When hexagonal Ti₂CuC (P6₃/mmc, No. 194) is calculated with MS-B86bl, the cell volume per atom is 13 Å3/atom.

We ran SG4 on CsInSe2 (I-4m2) and found that its lowest optical-branch frequency at the BZ center (negative for an imaginary mode) is 53.80 cm^-1.

We ran RS-DDH on rhombohedral SrAlInSnO₆ (R3, No. 146) ((112̄0) plane strained biaxially by +2%, remaining dimensions unchanged) and found that its calculated direct band gap is 5.608 eV.

We ran MS-B86bl on tetragonal ordered Sc₂Hf₀.₅Zr₀.₅In (I4/mmm, No. 139) and found that its formation energy per atom is -0.3 eV atom⁻¹.

We ran HSE06+D3(BJ) on triclinic SbClBr₂ (P1, No. 1) and found that its calculated bandgap is 3.8 eV.

We ran BEEF-vdW on trigonal Nb₃SnS₇Se (P3m1, No. 156) and found that its average DOS within approximately ±0.4 eV of the Fermi level is 0.591 states/eV per atom.

When hexagonal Mo₂Co₃Pt (P6̄m2, No. 187) is calculated with MACE-MPA-0 (machine-learned potential), the G_VRH is 61.65 GPa, the modulus of elasticity (Hill average) is 168.8 GPa, the elastic stiffness coefficient c11 is 320.9 GPa, the elastic stiffness coefficient c12 is 214.9 GPa, the elastic stiffness coefficient c13 is 130.4 GPa and the elastic stiffness coefficient c33 is 342.2 GPa.

When InGa3Al3Sb7 (R3m) is calculated with HSEsol, the calculated bandgap is 0.6 eV.

When monoclinic BaNi₂Si₂ (C2/m, No. 12) is calculated with DFT-PBEsol, the polycrystalline longitudinal elastic wave velocity vl is 4.807 km s⁻¹, the transverse sound velocity vt of the polycrystalline aggregate is 2.794 km s⁻¹ and the Debye temperature derived from elastic moduli is 345.6 K.

When hexagonal La₂CuZnSi₂ (P6̄m2, No. 187) is calculated with AM05 (remark: doubtful: it includes the strain energy of another functional's geometry), the formation energy per atom is -0.6 eV atom⁻¹.

When Pb2Sn2SSe3 (Pmm2) is calculated with DFT-PBEsol, the lowest optical-branch frequency at the BZ center (negative for an imaginary mode) is -89.65 cm^-1.

We ran DFT (LDA) on orthorhombic ordered Ta₁.₅Nb₁.₅Pt (Pmm2, No. 25) and found that its formation energy per atom is -0.4 eV atom⁻¹.

We ran BEEF-vdW on NbAl (Cm) and found that its formation energy per atom is -0.3 eV atom⁻¹.

We ran MACE-MPA-0 (machine-learned potential) on triclinic CuAgZnSiSTe₃ (P1, No. 1) ((001) plane strained biaxially by +1.6%, remaining dimensions unchanged) (remark: without LO-TO splitting) and found that its highest phonon wavenumber at q = 0 (without LO–TO splitting) is 370 cm^-1.

We ran MACE-MPA-0 (machine-learned potential) on monoclinic ZrWMoN₂ (Cc, No. 9) and found that its cell volume per atom is 12 Å3/atom.

When trigonal Co₂Zn₂Si (P3̄m1, No. 164) is calculated with hybrid DFT (HSE06), the cell volume per atom is 13 Å3/atom.

We ran SCAN on tetragonal Mg₄AuSn (I422, No. 97) and found that its formation energy per atom is -0.3 eV atom⁻¹.

We ran DFT (r2SCAN) on trigonal BaIrSiO₆ (P312, No. 149) (uniaxial strain ε = +2% along [112̄0]) and found that its calculated bandgap is 0.0 eV.

When cubic ordered Sr₀.₅Ca₀.₅Sc₂O₄ (F4̄3m, No. 216) is calculated with PET-OMat-S (machine-learned potential), the lowest optical-branch frequency at the BZ center (negative for an imaginary mode) is 131.1 cm^-1.

When A15 Ta₃Au is calculated with LAK, the calculated bandgap is 0.0 eV. Experiment gives it a band gap of 0 eV (A15, a metal, no gap).

We ran hybrid DFT (HSE06) on L12 TiPd₃ (Pm3̄m, No. 221) ((111) plane strained biaxially by +1.5%, remaining dimensions unchanged) and found that its mean carrier speed at the Fermi energy is 3.020 10⁵ m/s, its energy relative to the unstrained structure is 9.286 meV/atom and its average of the two in-plane principal stresses (tension taken as positive) is 6.446 GPa.

We ran BEEF-vdW on antiperovskite Lu₃InN (Pm3̄m, No. 221) and found that its cell volume per atom is 21 Å3/atom. In experiments on Lu3InN (Pm-3m), the volume is 20.39 Å³/atom (diffraction).

When rhombohedral Cd₂Be₃S₃Se₂ (R3m, No. 160) is calculated with PET-MAD-S 1.6 (machine-learned potential), the lowest optical-branch frequency at the BZ center (negative for an imaginary mode) is 30.42 cm^-1.

When hexagonal TiWCAs (P6₃mc, No. 186) is calculated with PET-MAD-S 1.6 (machine-learned potential), the formation energy per atom is -0.6 eV atom⁻¹.